Calculated properties

| Formula | Symmetry | Case | Method | Remark | Volume per atom [Å3/atom] | measured |
|---|---|---|---|---|---|---|
| monoclinic HgN<sub>4</sub>H<sub>8</sub>Cl<sub>2</sub> | C2/m | - | hybrid DFT (HSE06) | - | 10.9 | - |
| trigonal BiCdCsBr<sub>6</sub> | P312 | - | TM | - | 40.9 | - |
| Ag6SeO6 | R-3 | +2% biaxial strain in the (11-20) plane | DFT (r2SCAN) | - | 13.9 | - |
| tetragonal magnesium orthogermanate | I-42d | +1.5% biaxial strain parallel to (001) | DFT (PBEsol) | - | 12.3 | unstrained Mg2GeO4 (Fd-3m): volume = 10.01 Å³/atom (diffraction) |
| orthorhombic Mg<sub>4</sub>SSe<sub>3</sub> | Amm2 | +3.6% biaxial strain parallel to (001) | DFT (r2SCAN) | - | 25.6 | - |
| tetragonal Ni<sub>7</sub>W | I4/mmm | - | PET-OMat-S (machine-learned potential) | - | 11.4 | - |
| monoclinic Pb<sub>4</sub>Se<sub>3</sub>Te | Cm | - | DFT (r2SCAN) | doubtful: the cells may differ in a second way, such as a distortion that only some of them made, so their differences needn't come from the stated change | 31.2 | - |
| cubic ZnRhBa<sub>2</sub>Se<sub>6</sub> | Fm-3m | - | DFT (PBEsol) | - | 24.8 | - |
| hexagonal PtEu | P6<sub>3</sub>/mmc | - | hybrid DFT (HSE06) | - | 26.7 | - |
| rhombohedral Al<sub>9</sub>Rh<sub>5</sub>Cu | R3 | 6 GPa | DFT (r2SCAN) | - | 14.7 | - |
| zinc-blende magnesium telluride | - | -1.5% [111] uniaxial strain | DFT (r2SCAN) | - | 33.5 | unstrained MgTe (P63mc): volume = 32.42 Å³/atom (diffraction) |
| tetragonal Hf<sub>2</sub>GaRbO<sub>6</sub> | P4/mmm | 10 GPa | DFT (r2SCAN) | - | 13.6 | - |
| ZrPtSi | P-62m | - | SevenNet-l3i5 (machine-learned potential) | - | 16.6 | ZrPtSi (Pnma): volume = 16.17 Å³/atom (295 K, diffraction) |
| monoclinic C<sub>8</sub>H<sub>4</sub>N<sub>2</sub> | P2<sub>1</sub>/c | 2 GPa | rVV10 | - | 9.8 | C8H4N2 (P21/c) at ambient pressure: volume = 11.77 Å³/atom (293 K, diffraction) |
| cubic BaKP | F-43m | - | SCAN | - | 37.1 | - |
| orthorhombic Sn<sub>3</sub>Sc<sub>4</sub>Ge | Pmm2 | - | MACE-MPA-0 (machine-learned potential) | - | 22.7 | - |
| rhombohedral AgV<sub>6</sub>Se<sub>8</sub> | R-3 | - | hybrid DFT (HSE06) | - | 19.0 | - |
| triclinic C<sub>20</sub>H<sub>16</sub>Br<sub>2</sub> | P-1 | +0.8% biaxial strain parallel to (001) | r2SCAN+D3(BJ) | - | 10.4 | unstrained C20H16Br2 (P-1): volume = 10.60 Å³/atom (133 K, diffraction) |
| tetragonal Ti<sub>2</sub>LaB<sub>2</sub> | I4/mmm | - | DFT (r2SCAN) | - | 17.2 | - |
| monoclinic In<sub>2</sub>SeS | P2/m | - | DFT (r2SCAN) | doubtful: it relaxed to a cell whose proportions differ from the given one's by over 8% | 26.3 | - |
| monoclinic InAl<sub>3</sub>Ga<sub>4</sub>As<sub>6</sub>Sb<sub>2</sub> | Cm | +2.4% [100] uniaxial strain | DFT (PBEsol) | - | 25.3 | - |
| rhombohedral Ga<sub>5</sub>In<sub>2</sub>As<sub>5</sub>Sb<sub>2</sub> | R3m | - | SevenNet-0 (machine-learned potential) | - | 27.2 | - |
| chalcopyrite CuInS2 | I-42d | - | vdW-DF | - | 23.6 | volume = 21.04 Å³/atom (diffraction) |
| orthorhombic BiNiBa<sub>4</sub>O<sub>8</sub> | Cmmm | - | MACE-MPA-0 (machine-learned potential) | - | 17.0 | - |
| MnP-type zirconium monotelluride | - | 1 GPa | DFT-LDA | - | 23.3 | ZrTe (Pnma) at ambient pressure: volume = 24.20 Å³/atom (293 K, diffraction) |
| orthorhombic Al<sub>6</sub>Ru<sub>2</sub>Ta | Fmmm | - | DFT (r2SCAN) | - | 14.7 | - |
| Sc3Hf2TaRu6 | Cmmm | - | hybrid DFT (HSE06) | - | 16.3 | - |
| Sn3Si2 | R-3m | at 0.5 GPa | DFT (PBEsol) | - | 28.2 | - |
| orthorhombic Mg<sub>5</sub>S<sub>3</sub>Te<sub>2</sub> | Immm | - | DFT (r2SCAN) | - | 21.1 | - |
| monoclinic NbTlBa<sub>2</sub>O<sub>6</sub> | C2/m | - | DFT (r2SCAN) | - | 15.0 | - |
| tetragonal CuIr<sub>2</sub>Hf | P4/mmm | - | mBEEF | - | 14.3 | - |
| hexagonal copper(I) bromide | P6<sub>3</sub>mc | 3 GPa | CHGNet 0.3.0 (machine-learned potential) | - | 21.8 | CuBr (P63mc) at ambient pressure: volume = 23.77 Å³/atom (diffraction) |